First-principles data

[PET-OMat-S (machine-learned potential)] GeSi4C5 in R3m: elastic constant C44 = 150.1 GPa, Poisson's ratio (Hill average) = 0.161, Vickers hardness (empirical estimate) = 26.37 GPa, longitudinal speed of sound in a polycrystal = 10.72 km/s, transverse speed of sound in a polycrystal = 6.812 km/s, elastic Debye temperature = 1008 K
[PET-MAD-S 1.6 (machine-learned potential)] Ta3Hf2C5 in I4/mmm: elastic constant C44 = 106.7 GPa, Poisson's ratio (Hill average) = 0.238, longitudinal speed of sound in a polycrystal = 5.702 km/s, transverse speed of sound in a polycrystal = 3.342 km/s, elastic Debye temperature = 487.2 K
[PET-OMat-S (machine-learned potential)] MnCuTe2 in P4/mmm: elastic constant C44 = 9.41 GPa, Poisson's ratio (Hill average) = 0.340, longitudinal speed of sound in a polycrystal = 3.406 km/s, transverse speed of sound in a polycrystal = 1.678 km/s, elastic Debye temperature = 199.8 K
[PET-OMat-S (machine-learned potential)] MnNiC2O6 in R-3: elastic constant C44 = 43.67 GPa, Poisson's ratio (Hill average) = 0.292, longitudinal speed of sound in a polycrystal = 6.822 km/s, transverse speed of sound in a polycrystal = 3.699 km/s, elastic Debye temperature = 569.7 K
[PET-MAD-S 1.6 (machine-learned potential)] PbMgSeTe in R3m: elastic constant C44 = 26.66 GPa, Poisson's ratio (Hill average) = 0.280, longitudinal speed of sound in a polycrystal = 3.457 km/s, transverse speed of sound in a polycrystal = 1.911 km/s, elastic Debye temperature = 209.4 K
[PET-OMat-S (machine-learned potential)] Ag4CuNiSn2 in P-4m2: elastic constant C44 = 31.39 GPa
[PBE] trigonal tellurium (remark: doubtful): elastic constant C44 = 33.43 GPa, Poisson's ratio (Hill average) = 0.212, longitudinal speed of sound in a polycrystal = 2.744 km/s, transverse speed of sound in a polycrystal = 1.659 km/s, elastic Debye temperature = 167.8 K; vs measured: C44 = 31.8 GPa (single crystal), Poisson's ratio = 0.33 (hexagonal), longitudinal speed of sound = 2610 m/s (hexagonal, 293 K), transverse speed of sound = 1.41 km/s (polycrystal, 98% dense, ultrasonic pulse-echo), Debye temperature = 152 K (calorimetric, handbook value)
[PET-OMat-S (machine-learned potential)] ThIn4C4 in I4/m: elastic constant C44 = 17.87 GPa, Poisson's ratio (Hill average) = 0.336, longitudinal speed of sound in a polycrystal = 4.478 km/s, transverse speed of sound in a polycrystal = 2.228 km/s, elastic Debye temperature = 291.5 K